Calculated properties

According to HSE06, Ca₂AgHgAs₂ (space group P6̄m2) has an average DOS within approximately ±0.2 eV of the Fermi level of 0.187 states/eV per atom.
At the v2-sregTM level, Ti₃Mo (space group Cmcm) (remark: doubtful: the average over energy may be far from the value at the Fermi level itself, and can even change the other way) shows an average DOS within approximately ±0.2 eV of the Fermi level of 1.409 states/eV per atom.
Measurements on unstrained BaGe7P12 (R-3) find a band gap of 1.6 eV (powder, diffuse reflectance). At the SCAN level, BaGe₇P₁₂ (space group R3̄) ((0001) in-plane biaxial strain of +2%) shows a computed band gap Eg of 1.17 eV.
At the r²SCAN level, Mn₂Pt₅Co (space group P3m1) ((0001) in-plane biaxial strain of +3%) shows an average DOS within approximately ±0.2 eV of the Fermi level of 0.720 states/eV per atom, a spin polarization near the Fermi level of 9.05 % and a maximum local spin moment of 4.008 Bohr magnetons.
According to r²SCAN, CsCdAs₃O₆ (space group R3) (remark: doubtful) has a hole effective mass (harmonic mean over directions) of 1.086 m_e.
Experiment gives C4H5N3O2 (P1) a volume of 9.69 Å³/atom (105 K, diffraction). At the r2SCAN+D3(BJ) level, C₄H₅N₃O₂ (space group P1) shows a volume of 9.3 Å^3/atom.
According to PBEsol+U, Sr₄TiGeO₈ (space group Cmmm) has a computed minimum direct energy gap of 3.220 eV.
At the PET-OMAD-S (machine-learned potential) level, Sn₃Zn₃SeTe₅ (space group P2/m) (remark: without LO-TO splitting) shows a top zone-centre optical mode of 146 cm^-1.